Simulation summary

| Crystal | Space group | System | Method | Remark | Result | experimental value |
|---|---|---|---|---|---|---|
| ZrTi2Pd3Si3 | P3m1 | - | hybrid DFT (HSE06) | - | theoretical smallest direct gap 1.688 eV | - |
| KRhSSe | R3m | - | DFT-PBEsol | - | lowest optical phonon at the zone centre (negative if imaginary) 99.80 cm⁻¹; mean lattice thermal conductivity at 300 K 7.721 W/(m K); lattice thermal conductivity across the c axis at 300 K 10.47 W/(m K); lattice thermal conductivity along the c axis at 300 K 2.216 W/(m K); mean lattice thermal conductivity at 300 K with a single isotope of each element 7.886 W/(m K) | - |
| Na2CaGeCl6 | R3 | biaxial ε∥ = -2.25%, (0001) plane | DFT (r2SCAN) | - | lowest optical phonon at the zone centre (negative if imaginary) 77.20 cm⁻¹; mean electronic relative permittivity 3.139; long-wavelength refractive index (mean over directions) 1.772; birefringence (extraordinary less ordinary index) 0.021 | - |
| YInO3 | Pnma | -1.6% biaxial strain in the (010) plane | r2SCAN+D3(BJ) | without LO-TO splitting | highest zone-center phonon frequency 666 cm⁻¹ | unstrained YInO3 (P63cm): highest zone-centre phonon = 611 cm⁻¹ (powder, 295 K, Raman) |
| CoAgTe4 | P2/m | P = 0.5 GPa | HISS | - | lowest optical phonon at the zone centre (negative if imaginary) 63.99 cm⁻¹ | - |
| Zr4AgGa | I422 | - | SG4 | - | theoretical band gap 0.00 eV | - |
| MoAl2 | Cmcm | - | DFT (r2SCAN) | doubtful | electron-phonon coupling constant λ 0.171; electrons' mean free path at 300 K 11.35 nm | - |
| Ti2PtAl3 | Cmmm | - | PET-OMat-S (machine-learned potential) | - | bulk modulus 128 GPa | - |
| Cs3RbSb2F10 | Amm2 | - | hybrid DFT (HSE06) | doubtful: it includes the strain energy of another functional's geometry | energy of mixing from Rb2SbF5 and Cs2SbF5 in the Cmcm structure 1.245 meV/atom | - |
| PdGa | Pm-3m | - | MS-PBEl | - | density of states within about 0.2 eV of the Fermi level 0.339 states/eV per atom; mean Fermi velocity 8.868 10⁵ m/s | - |
| V3Cr | Immm | - | hybrid DFT (HSE06) | - | theoretical band gap 0.00 eV | - |
| BaAgGa6 | P4/mmm | - | DFT (r2SCAN) | - | volume 21.0 Å³ per atom | - |
| LuAuSi | P63/mmc | - | DFT (r2SCAN) | doubtful | density of states within about 0.2 eV of the Fermi level 0.309 states/eV per atom | - |
| ordered In0.8Ga0.2As | R3m | - | HISS | - | theoretical smallest direct gap 0.605 eV | In0.8Ga0.2As (alloy, F-43m): band gap = 0.51 eV (film, 300 K, direct, epitaxial single crystal on (100) GaAs, n = 1e17 to 1e18 cm-3, electroreflectance) |
| WNi2 | Immm | - | r2SCAN+rVV10 | - | volume 12.0 Å³ per atom | - |
| BaTa2Se6 | P-31m | - | DFT (LDA) | - | formation energy -0.91 eV per atom | - |